First-principles data

| compound | symmetry | case | method | remark | result | lab value |
|---|---|---|---|---|---|---|
| t-ZrO2:Cr (P42/nmc) with 6.25% Cr on the cation sublattice and 1.56% charge-compensating V_O on the O sublattice | - | zero external stress, random alloy modelled by one Zr30Cr2O63 SQS | HSE06 hybrid DFT | the same calculation in r2SCAN+rVV10 missed its lab check; the tetragonal cell is distorted, and is tetragonal only on average | average low-frequency dielectric constant at constant strain 42.3; smallest principal value of εr^S (static) 19.6; median principal value of the static relative permittivity tensor, constant strain 49.4; largest principal static dielectric constant at fixed strain 57.9 | - |
| (Ca, Ta)-codoped w-GaN with Ca on 25% and Ta on 12.5% of cation sites | - | zero external stress, random alloy modelled by one Ga30Ca12Ta6N48 SQS | r2SCAN meta-GGA | not checked against measurements; functionals disagree widely | electromechanical coupling factor kt² 0.0 % | - |
| Cu | Fm-3m | (210) surface, unreconstructed, vicinal to (110) | LDA on rescaled PBEsol geometries | not checked against measurements | E_vac − EF 4.67 eV | work function = 4.37 eV ((210) face) |
| amorphous SiOCN with 11 at.% H (Si40O40N18C10H14 model) | - | one H2 molecule, at the bottleneck of one simulation cell, in a ring of 8 Si, 2 C, 1 N and 5 O atoms, centered 2.1 Å from the nearest atom of the unperturbed glass, shortest contact H–O 2.16 Å | rev-vdW-DF2 on r2SCAN+rVV10 geometries | not checked against measurements; the glass is a bond-switching model | energy barrier for permeation from the gas phase to the highest saddle point on the most favourable path through the glass 0.39 eV; migration energy Em (deepest site to the peak of the lowest-barrier path across the glass) 0.54 eV | - |
| cubic cobalt disilicide (CoSi2) | Fm-3m | interstitial tantalum atom (Ta_i) | optB86b-vdW on r2SCAN geometries | not checked against measurements | solution energy of Ta relative to bulk Ta 0.36 eV | - |
| gaseous ZrCl(OMe) | - | name: chloro(methoxo)zirconium | ωB97M-V without VV10//ωB97X-D3(BJ) | a ground state's spin is unsure | magnitude of the dipole moment 3.25 D | - |
| bare Mo(110) surface | - | surface Mo atom (bonded to 10 Mo, and to O and C of the adsorbate; 0.1 Å above the adsorbate-free surface's top heavy atom; one of 3 alike) beside intact adsorbed W(CO)6, adsorbed at an areal density of 0.89/nm² | PBEsol ΔSCF on r2SCAN+rVV10 geometries | its lab check passed, but had no case like this; partly dissociated, with a bond stretched by over 18% | Mo 3d5/2 core-level binding energy (CLBE, Fermi-level reference, aligned to one measured peak) 227.96 eV; Mo 3d5/2 CLS relative to the substrate component 0.06 eV | - |
| gaseous TaCl3(OtBu)⁻ | - | singlet, anion of: (tert-butoxo)trichlorotantalum | ωB97M-V//ωB97X-D3(BJ) | spin-contaminated | S–T gap E_triplet − E_singlet (without ZPVE) 0.22 eV | - |
| a free-standing (101) film of 5 cation layers cut from polar orthorhombic (Pca21) HfO2 | - | polar axis c, bare | one-shot HSE06 on r2SCAN+rVV10 orbitals and geometries | not checked against measurements; includes the effect of the field from its faces' net charge; it may have no barrier to the lower form; only metastable | slab energy in excess of the bulk crystal divided by the total area of both surfaces 1.971 J m⁻²; E − E(bulk monoclinic P21/c) 967.2 meV per cation | - |
| an isolated pair of neutral Mn and Ir atoms | - | lowest electronic state found, relative to the separate atoms | scalar-relativistic LDA | not checked against measurements | two-body interaction energy at 0.7 Å separation 704.2 eV; two-body interaction energy at 0.8 Å separation 394.3 eV; two-body interaction energy at 0.9 Å separation 227.1 eV | - |
| 4H-silicon carbide | - | interstitial ruthenium atom (Ru_i), 4H polytype, charge +2, atom: Si with 4 C at 1.77 to 2.01 Å and 1 Ru at 2.16 Å, 2.2 Å from the defect | r2SCAN ΔSCF | such values missed their lab check; the frozen core may make Si's shifts 10 to 20% too large | Si 2p core-level shift relative to the same site in the perfect crystal 1.37 eV; Si 2p binding energy minus its site-averaged value in the defect-free lattice 1.39 eV; Si 2p initial-state CLS vs. the equivalent site in defect-free bulk 1.55 eV; screening contribution to the Si 2p binding-energy shift with respect to the corresponding site in the pristine crystal -0.18 eV | - |
| the gas-phase dissociative ionization e⁻ + BMe2F → BMeF⁺ + CH3 + 2 e⁻ | - | - | ωB97M-V//ωB97X-D3(BJ) | not checked against measurements | thermochemical onset at 0 K 11.37 eV | - |
| oxygen vacancy (V_O) in amorphous indium gallium oxide with In:Ga = 3:1 | - | - | DD-PBE0 | a learned potential made the glass; not checked against measurements; some of its traps are shallow in r2SCAN, and may ionise in a larger cell | σ over samples of E(+2/0), each charge state at its most stable site 0.12 eV | - |
| monoclinic IGZO (InGaZnO4) | P2/m | silicon–oxygen defect pair (Si_Ga–O_i), chemically ordered cations, lowest-energy relaxed structure in each charge state | HSE06 hybrid DFT | not checked against measurements | lowest principal value of the defect elastic dipole, q = +1, Fermi energy at the valence-band maximum (expansion positive) -1.7 eV; intermediate principal value of the force dipole tensor (elastic dipole, positive for dilation of the crystal) in the +1 charge state, EF at the valence band top 2.5 eV; highest elastic dipole principal value for the defect with charge +1, Fermi level at the top of the valence band (expansion positive) 12.9 eV | - |
| an isolated pair of neutral Zn and Br atoms | - | lowest electronic state found, relative to the separate atoms | scalar-relativistic r2SCAN | not checked against measurements | two-body interaction energy at 0.25 Å separation 10657.7 eV; two-body interaction energy at 0.3 Å separation 6990.3 eV; two-body interaction energy at 0.35 Å separation 4619.6 eV; two-body interaction energy at 0.4 Å separation 3194.2 eV; two-body interaction energy at 0.45 Å separation 2295.2 eV; two-body interaction energy at 0.5 Å separation 1672.8 eV | - |
| orthorhombic (Pca2_1) Hf0.5Zr0.5O2(111) ferroelectric capacitor with Ru(0001) electrodes at zero bias | - | 6 cation planes thick, ordered alloy, at +2% biaxial strain, hcp Ru strained to fit the film, abrupt single-domain model, polarization counted from cubic fluorite, at the interface that the polarization points toward | r2SCAN+rVV10 | not checked against measurements | d(outermost film cations–first electrode plane) 2.77 Å; buckling of the first electrode layer 0.16 Å; total Bader charge in the interface-side half of the electrode slab -0.68 e/nm²; mean Bader charge on the outermost oxygen atoms of the film -1.27 e; signed distance from the film's outermost cation plane to its outermost oxygen atom (outward positive) 0.77 Å | - |
| wurtzite GaN | P63mc | Fe on Ga's site next to interstitial H, charge 0, spin 2, about Cs symmetry, nucleus: N with 3 Ga at 1.92 to 1.94 Å and 1 Fe at 1.94 Å, 1.94 Å from the atom with the most spin | HSE06 hybrid DFT | - | ¹⁴N Fermi contact hyperfine constant 2.30 MHz; ¹⁴N anisotropic hyperfine constant b (A∥ = a + 2b) 0.51 MHz; ¹⁴N NQCC -1.29 MHz; ηQ 0.03; net spin within the atom's Voronoi cell 0.102 electrons; spin-up minus spin-down s occupation in the atom's PAW sphere 0.003 electrons | - |
| amorphous Al2O3 with 7.2 OH/nm² | - | reaction C3H9OSi* + H2 → C3H10OSi + H* at a full inhibitor layer of (diethylamino)trimethylsilane (bound by SiMe3(NEt2) + H* → SiC3H9* + C4H11N; 2.7 per nm²), 1.11 nm² supercell, gas pressure 10 Pa | transition-state theory on rev-vdW-DF2//r2SCAN+rVV10 | r2SCAN+rVV10 missed its lab check on layers' densities and losses; one patch of a glass that a learned potential made; the slab has a lower form | log10 of the net rate per site in s⁻¹ at 150 °C, ignoring competing reactions -17.9; log10 of the net rate per site in s⁻¹ at 250 °C, ignoring competing reactions -13.8; log10 of the net rate per site in s⁻¹ at 350 °C, ignoring competing reactions -11.2; log10 of the net rate per site in s⁻¹ at 450 °C, ignoring competing reactions -9.3 | - |
| gaseous Rh(Me-amd)(C2H4) | - | name: (N,N'-dimethylacetamidinato)(ethylene)rhodium | B2GP-PLYP-D3(BJ)//ωB97X-D3(BJ) | not checked against measurements | adiabatic IP 6.53 eV; AEA 0.71 eV; vertical detachment energy of the anion 1.69 eV | - |
| B_Sn defect in a free-standing 1T-SnS2 monolayer | - | - | dielectric-dependent range-separated hybrid r2SCAN | the same atoms are lower as another defect; such values missed their lab check | (+/2+) charge transition level above the VBM 0.73 eV; (+/2+) charge transition level below the CBM 2.86 eV; ε(+2/+1) − E_vac -7.30 eV | - |
| initially clean β-Si3N4(10-10) with 1.5 Cl/nm² adsorbed | - | 1.32 nm² surface cell | r2SCAN+rVV10 | a rebuilt layer, which a real surface needn't reach; from a provisional projection | arithmetic mean of the Cl-Si ICOHP over added Cl atoms bonded to 1 Si -7.94 eV; average Cl–Si ICOBI of added Cl atoms coordinated to 1 Si 0.90 | - |
| gaseous MoClBr2⁺ | - | cation of: dibromochloromolybdenum | ωB97M-V//ωB97X-D3(BJ) | - | ground-state multiplicity 3 | - |
| Ta2O5 with an amorphous structure | - | one He atom, passing through a ring of 5 Ta and 5 O at one periodic cell's bottleneck, centred 1.84 Å from the nearest atom of the undisturbed structure, closest contact 2.37 Å between He of the gas and O of the glass | PBE0-D3(BJ) on r2SCAN+rVV10 geometries | not checked against measurements; a learned potential made the glass | energy barrier for permeation from the gas phase to the highest saddle point on the most favourable path through the glass 0.29 eV; migration energy Em (deepest site to the peak of the lowest-barrier path across the glass) 0.33 eV | - |
| MeSH adsorbed on bare Si(100), with buckled dimers (p(2×2)) | - | coverage 0.85 per nm², reacted: split into CH3S (on Si) and H (on Si), 1 S-H bond opened | HSE06-D3//r2SCAN+rVV10 | the same calculation in r2SCAN+rVV10 missed its lab check; other products may be lower | reactive adsorption energy relative to the gas-phase molecule (negative = exothermic) -2.78 eV | - |